crystal & symmetry & system & theory & remark & result & experiment \\
\hline
GaNa$_3$Te$_4$ & I$\bar{4}$2m, No. 121 & - & DFT (r2SCAN) & - & density 3.592 g/cm³; mean distance to the nearest neighbour 2.781 Å; lattice constant a 6.186 Å; lattice constant c 15.69 Å; mean distance from the Na site to its 4 nearest neighbours 3.060 Å & - \\
ZnCoTi$_6$ & I4/mmm, No. 139 & - & hybrid DFT (HSE06) & doubtful: it includes the strain energy of another functional's geometry & formation energy -0.1 eV/atom & - \\
HfH$_4$ & C2/c, No. 15 & at p = 2 GPa & DFT (LDA) & doubtful & volume 6 Å³/atom & - \\
2H-GaAgO$_2$ & - & - & MACE-MPA-0 (machine-learned potential) & - & volume 13 Å³/atom & GaAgO2 (Pna21): volume 13.59 Å³/atom (293 K, diffraction) \\
AlCsTe$_2$ & C2/c, No. 15 & - & DFT (PBEsol) & - & hole mass (harmonic mean over directions) 0.757 m_e; shear modulus (Hill average) 5.99 GPa; Young's modulus (Hill average) 15.38 GPa; Poisson's ratio (Hill average) 0.285; longitudinal speed of sound in a polycrystal 2.132 km/s & - \\
SnZn$_2$Pt$_3$ & P$\bar{3}$m1, No. 164 & - & PET-OMat-S (machine-learned potential) & without LO-TO splitting & highest zone-center phonon frequency 174 cm-1 & - \\
Al$_2$Au$_3$PdZr$_2$ & P3m1, No. 156 & - & EAM (force field) & - & elastic constant C44 17.76 GPa; Poisson's ratio (Hill average) 0.432; longitudinal speed of sound in a polycrystal 3.464 km/s; transverse speed of sound in a polycrystal 1.197 km/s; elastic Debye temperature 149.9 K & - \\
GaMo$_4$GeC$_2$ & P$\bar{6}$m2, No. 187 & - & TM & doubtful: it includes the strain energy of another functional's geometry & formation energy -0.2 eV/atom & - \\
Sn$_2$AuCuCa & P$\bar{1}$, No. 2 & - & SevenNet-0 (machine-learned potential) & - & transverse speed of sound in a polycrystal 1.113 km/s; elastic Debye temperature 131.7 K & - \\
Ta3CoPd2Ge3 & Amm2 & - & TPSS & doubtful: it includes the strain energy of another functional's geometry & formation energy -0.4 eV/atom & - \\
NiBaF$_6$ & R$\bar{3}$m, No. 166 & under biaxial strain of +4.5% in the (0001) plane & hybrid DFT (HSE06) & - & theoretical smallest direct gap 4.068 eV; hole mass (harmonic mean over directions) 4.258 m_e; energy relative to the unstrained cell 11.07 meV/atom; mean in-plane stress, positive in tension 2.787 GPa & - \\
LaSrAsSe & P2$_1$/m, No. 11 & - & hybrid DFT (HSE06) & - & density 5.191 g/cm³; mean distance to the nearest neighbour 3.073 Å & - \\